First-principles data

1. CaZrTeO6 [P312]: r²SCAN+rVV10 formation energy per atom -2.57 eV per atom
2. LuPtAs [P63/mmc]: DFT (r2SCAN) formation energy per atom -1.27 eV per atom
3. Nb5Te4 [I4/m, no. 87]: DFT-LDA volume 20.9 A^3/atom [experiment: volume 21.63 Å³/atom (diffraction)]
4. ZnNi4O5 [C2/m, no. 12]: r²SCAN+U formation energy per atom -1.30 eV per atom
5. Cu2MgSnS4 [I-42m], gap: HSE06, wavelength: 589, thickness: 500: r²SCAN with independent particles and HSE06's gap, at long wavelengths static refractive index in the independent-particle approximation 2.53, static birefringence Δn (IPA) 0.107
6. CoGa15Si8Te8 [C2, no. 5]: r²SCAN+rVV10 magnetic moment per atom 0.00 Bohr magnetons per atom
7. SrRh [R-3m, no. 166], (0001) surface plane: DFT (r2SCAN) work function 2.62 eV
8. Cs2NaSbCl6 double perovskite: r²SCAN+rVV10 formation energy per atom -1.87 eV per atom